- orthorhombic O4SiTi (Cmmm, orthorhombic), uniaxial strain ∥ [001]: +2%: DFT (PBEsol) mean atomic volume 9.2 Å³/atom
- WZ InP: r2SCAN meta-GGA mean atomic volume 25.7 Å³/atom [observed: InP (F-43m): volume = 25.27 Å³/atom (diffraction)]